Simulation summary

Al1 Ca1 H1 Si1 (P3m1)
functional: DFT (PBEsol)
elastic constant C44: 41.62 GPa
Poisson's ratio (Hill average): 0.207
longitudinal speed of sound in a polycrystal: 6.832 km/s
transverse speed of sound in a polycrystal: 4.153 km/s
elastic Debye temperature: 534.2 K

Al3 Cu1 Ni1 (P3m1)
functional: EAM (force field)
lowest optical phonon at the zone centre (negative if imaginary): 108.4 cm⁻¹

chalcopyrite silver aluminum telluride
functional: PET-OMAD-S (machine-learned potential)
volume: 30.0 Å³/atom
experiment: volume = 29.31 Å³/atom (diffraction)

L10 AuCu, +0.5% biaxial strain parallel to (001)
functional: EAM (force field)
volume: 14.4 Å³/atom
experiment: unstrained AuCu (P4/mmm): volume = 14.39 Å³/atom (diffraction)

ordered Sc0.5In0.5N (R-3m)
functional: PBEsol on HSE06 bands + SOC
remark: doubtful
electron mobility at 300 K (mean over directions): 110.2 cm²/(V s)
electron mobility at 300 K (in the basal plane): 106.9 cm²/(V s)
electron mobility at 300 K (along c): 116.9 cm²/(V s)
hole mobility at 300 K (mean over directions): 148.6 cm²/(V s)
hole mobility at 300 K (in the basal plane): 183.5 cm²/(V s)
hole mobility at 300 K (along c): 79.00 cm²/(V s)

ordered Ta0.4Nb0.6 (R-3m)
functional: DFT (PBEsol)
remark: without LO-TO splitting
top optical phonon: 191 cm-1

Hg1 Mg2 S1 Se2 (I-4m2)
functional: DFT (PBEsol)
mean electron mass: 0.13 m_e

MgAl2O4 spinel (Fd-3m), -3% uniaxial strain along [001]
functional: PBE+D3(BJ)
remark: doubtful
hole mass (harmonic mean over directions): 1.345 m_e

CaO (calcium oxide), +3.6% biaxial strain parallel to (001)
functional: r2SCAN meta-GGA
mean electron mass: 0.59 m_e
experiment: unstrained CaO (phase not stated): electron mass = 0.68 m_e (700 to 800 K, polaron, Hall mobility)

As1 In2 N1 (P-4m2)
functional: DFT (PBE)
remark: doubtful
density of states within about 0.2 eV of the Fermi level: 0.126 states/eV per atom

Ti2InC (P63/mmc), at 10 GPa
functional: r2SCAN meta-GGA
resistivity from phonons at 300 K (in the basal plane): 7.361 μΩ cm
resistivity from phonons at 300 K (along c): 33.40 μΩ cm
electron-phonon coupling constant λ: 0.127
electrons' mean free path at 300 K: 20.08 nm
experiment: Ti2InC (P63/mmc) at ambient pressure: resistivity = 20 μΩ cm (polycrystal, 295 K)

Ga3 Ni2 (P-3m1)
functional: AM05
density of states within about 0.2 eV of the Fermi level: 0.270 states/eV per atom

VWSi (F-43m)
functional: DFT (PBEsol)
density of states within about 0.2 eV of the Fermi level: 0.841 states/eV per atom
mean Fermi velocity: 3.080 10⁵ m/s
spin polarisation near the Fermi level: -3.93 %
largest spin moment on one atom: 0.948 μB

AuGa2 (Fm-3m), at 5 GPa
functional: r2SCAN meta-GGA
remark: without LO-TO splitting
top optical phonon: 167 cm-1

TiNbC (P3m1)
functional: r2SCAN meta-GGA
volume: 13.5 Å³/atom

Al2 Cu1 Ni1 (P4/mmm)
functional: DFT (PBEsol)
lattice constant a: 2.886 Å
lattice constant c: 5.890 Å
density: 5.963 g/cm³
mean distance to the nearest neighbour: 2.498 Å

CaC2 (calcium carbide) (I4/mmm)
functional: GW (G0W0@PBE)
calculated band gap: 2.99 eV

rock-salt BaO (Fm-3m), at 1.5 GPa
functional: GW (G0W0@PBEsol)
calculated smallest direct gap: 3.147 eV
experiment: BaO (NaCl type, Fm-3m) at ambient pressure: smallest direct gap = 3.98 eV (single crystal, 2 K, direct gap at X point)

Co1 Ru1 Si1 (F-43m)
functional: PET-OMat-S (machine-learned potential)
longitudinal speed of sound in a polycrystal: 5.245 km/s
transverse speed of sound in a polycrystal: 2.023 km/s
elastic Debye temperature: 284.4 K

zinc-blende CdSe (F-43m), -2.4% uniaxial strain along [001]
functional: HSE06@PBE
calculated smallest direct gap: 1.313 eV
experiment: unstrained CdSe (zincblende, F-43m): band gap = 1.68 eV (300 K, direct)

zinc-blende ZnO, +0.75% biaxial strain parallel to (001)
functional: SCAN
energy relative to the unstrained cell: 0.655 meV/atom
mean in-plane stress, positive in tension: 1.213 GPa

Ni3Sn2Te2 (R-3m)
functional: DFT-LDA
calculated band gap: 0.00 eV

CdI2-type palladium ditelluride, -2.4% biaxial strain parallel to (0001)
functional: PET-MAD-S 1.6 (machine-learned potential)
volume: 24.9 Å³/atom
experiment: unstrained PdTe2 (P-3m1): volume = 23.90 Å³/atom (113 K, diffraction)

B2NP (P-4m2)
functional: DFT (PBEsol)
remark: doubtful: the gap is so narrow that the bands may be inverted
hole mass (harmonic mean over directions): 0.246 m_e

hexagonal diamond silicon (P6_3/mmc), under biaxial strain of +3% in the (10-10) plane, other dimensions fixed
functional: GFN1-xTB (tight binding)
calculated band gap: 0.38 eV
experiment: unstrained Si (4H, P63/mmc): optical gap = 1.2 eV (single crystal)

Sc2GaN3 (Immm)
functional: r2SCAN meta-GGA
lowest optical phonon at the zone centre (negative if imaginary): 58.69 cm⁻¹

beta-tin (I4_1/amd), +4.5% biaxial strain parallel to (001)
functional: DFT (PBE)
density of states within about 0.2 eV of the Fermi level: 0.562 states/eV per atom
mean Fermi velocity: 11.95 10⁵ m/s
energy relative to the unstrained cell: 29.46 meV/atom
mean in-plane stress, positive in tension: 3.323 GPa
Drude plasma energy (mean over directions): 8.883 eV
Drude plasma energy (in the basal plane): 9.185 eV

YB2 (yttrium diboride) (I4/mmm)
functional: r2SCAN+rVV10
density of states within about 0.2 eV of the Fermi level: 0.546 states/eV per atom
mean Fermi velocity: 5.356 10⁵ m/s

AuCu3-type YIn3, +1% biaxial strain parallel to (001)
functional: DFT (PBEsol)
density of states within about 0.2 eV of the Fermi level: 0.445 states/eV per atom
mean Fermi velocity: 7.258 10⁵ m/s
Drude plasma energy (mean over directions): 6.343 eV
Drude plasma energy (in the basal plane): 6.205 eV
Drude plasma energy (along c): 6.611 eV
resistivity times mean free path, ρλ (mean over directions): 11.24 10⁻¹⁶ Ω m²

cristobalite-like boron phosphate
functional: DFT (PBEsol)
volume: 10.7 Å³/atom
experiment: volume = 10.38 Å³/atom (diffraction)

alpha-magnesium hydride, +1% [110] uniaxial strain, lateral dimensions fixed
functional: DFT (PBEsol)
mean distance to the nearest neighbour: 1.935 Å
shortest distance from Mg to its first shell of neighbours: 1.926 Å
longest distance from Mg to its first shell of neighbours: 1.955 Å

hawleyite (cadmium sulfide), -0.75% biaxial strain parallel to (111)
functional: DFT-LDA
mean electron mass: 0.12 m_e
experiment: unstrained CdS (P63mc): electron mass = 0.2 m_e (0 K)